{"formula": "MnSb2Se2Te2", "case": "two-dimensional structure", "xc": "GGA-PBE", "average nearest-neighbor distance [Å]": 2.843, "distance between the outermost atomic planes [Å]": 10.41, "lattice constant a [Å]": 4.157, "mean Sb-site bond distance (CN = 3) [Å]": 2.812}
{"formula": "Zn2MgO3", "sg": "Imm2", "case": "under 10 GPa", "xc": "mBJ", "remark": "doubtful", "hole eff. mass (directional harmonic avg.) [m₀]": 1.221}
{"formula": "high-temperature hexagonal cesium copper trichloride", "sg": "P63/mmc", "xc": "SevenNet-0 (machine-learned potential)", "volume [Å³/atom]": 28, "lab value": "CsCuCl3 (P6122): volume 26.94 Å³/atom (diffraction)"}
{"formula": "ordered Co3As0.5P0.5", "sg": "C2", "case": "(010) in-plane biaxial strain of -1%", "xc": "PET-OMat-S (machine-learned potential)", "volume [Å³/atom]": 11}
{"formula": "SnCd4S6", "sg": "Cc", "xc": "r2SCAN+rVV10", "computed minimum direct band gap [eV]": 1.608}
{"formula": "Fe (iron)", "sg": "I4/mmm", "case": "(001) in-plane biaxial strain of -1.5%", "xc": "MACE-MPA-0 (machine-learned potential)", "remark": "doubtful", "ΔE vs. the undeformed cell [meV per atom]": 2.143, "mean biaxial stress (tension positive) [GPa]": -2.578}
{"formula": "Sn2CdMgO6", "sg": "R3", "case": "(11-20) in-plane biaxial strain of +1.5%", "xc": "GGA-PBE", "volume [Å³/atom]": 13}
{"formula": "h-BN-type magnesium oxide", "xc": "GGA-PBE", "incompressibility [GPa]": 127, "lab value": "MgO (Fm-3m): bulk modulus 163 GPa (300 K, adiabatic)"}
{"formula": "SiTi", "sg": "I-4m2", "xc": "WC", "volume [Å³/atom]": 16}
{"formula": "Rh2Pb2O5", "sg": "P4/mmm", "xc": "GGA-PBEsol", "remark": "doubtful", "formation energy per atom [eV/atom]": -0.7}
{"formula": "ordered Sn0.5Ge0.5C4", "sg": "R3m", "xc": "SevenNet-0 (machine-learned potential)", "incompressibility [GPa]": 265}
{"formula": "GeSnSTe", "sg": "P4/mmm", "xc": "GGA-PBE", "volume [Å³/atom]": 27}
{"formula": "ordered CoGe0.5Si0.5", "sg": "P21", "case": "under uniaxial strain of +1.2% in the [001] direction", "xc": "r²SCAN", "min. optical phonon freq. at Γ (imag. as negative) [cm-1]": 118.6}
{"formula": "anduoite (ruthenium diarsenide)", "xc": "DFT-LDA", "computed minimum direct band gap [eV]": 0.793}
{"formula": "SnO2", "sg": "P42/nmc", "xc": "SevenNet-l3i5+D3(BJ) (machine-learned potential)", "remark": "doubtful: the cell is unstable against strain in DFT", "C11 [GPa]": 259.2, "C12 [GPa]": 244.5, "C13 [GPa]": 66.67, "C33 [GPa]": 190.2, "C44 [GPa]": -33.48}
{"formula": "ordered Si0.5Ge0.5", "sg": "P63/mmc", "xc": "GGA-PBEsol", "electronic density of states near the Fermi level (within about 0.2 eV) [states/eV per atom]": 0.367, "mean Fermi velocity ⟨vF⟩ [10⁵ m/s]": 11.02, "Hill shear modulus [GPa]": 28.44, "Young's modulus (Voigt–Reuss–Hill average) [GPa]": 76.45, "relative energy E_rel (reference: P3m1 structure) [meV per atom]": 248.2, "Poisson's ratio (Hill)": 0.344}
{"formula": "MnNiAs2", "sg": "P-3m1", "xc": "GGA-PBE", "remark": "not the ground state", "lattice constant a [Å]": 3.573, "lattice parameter c [Å]": 5.410, "mass density [g/cm3]": 7.313, "average nearest-neighbor distance [Å]": 2.453, "minimum distance from Ni to its nearest neighbors [Å]": 2.438, "maximum distance from Ni to its first-shell neighbors [Å]": 2.705}
{"formula": "VHfCSi", "sg": "R3m", "case": "under 5 GPa", "xc": "LAK", "electronic density of states near the Fermi level (within about 0.2 eV) [states/eV per atom]": 0.465, "mean Fermi velocity ⟨vF⟩ [10⁵ m/s]": 3.955, "spin polarization around the Fermi energy [%]": 9.58, "maximum atom-resolved spin moment [Bohr magnetons]": 0.735}
{"formula": "Ga2SrAs2", "sg": "P21/c", "xc": "PBE+D3(BJ)", "remark": "doubtful: it includes the strain energy of another functional's geometry", "formation energy per atom [eV/atom]": -0.6}
{"formula": "Pt", "sg": "Fm-3m", "xc": "WC", "volume [Å³/atom]": 15, "lab value": "volume 15.09 Å³/atom (diffraction)"}
{"formula": "ordered Si2.5Ge0.5N4", "sg": "Cc", "case": "(001) in-plane biaxial strain of +2%", "xc": "r²SCAN", "remark": "doubtful", "ΔE vs. the undeformed cell [meV per atom]": 12.36}
{"formula": "Mo6Fe11B5", "sg": "C2/m", "xc": "GGA-PBE", "maximum atom-resolved spin moment [Bohr magnetons]": 2.210}
{"formula": "CoMnF4", "sg": "Cmmm", "case": "+1.6% [100] uniaxial strain, lateral dimensions fixed", "xc": "MACE-MPA-0 (machine-learned potential)", "ΔE vs. the undeformed cell [meV per atom]": 1.486, "uniaxial stress (tension positive) [GPa]": 2.208}
{"formula": "Cd2SrO3", "sg": "Cmmm", "xc": "GGA-PBEsol", "mass density [g/cm3]": 6.211, "average nearest-neighbor distance [Å]": 2.235, "lattice constant a [Å]": 4.482, "lattice parameter b [Å]": 12.63, "lattice parameter c [Å]": 3.404, "mean Cd-site bond distance (CN = 4) [Å]": 2.204}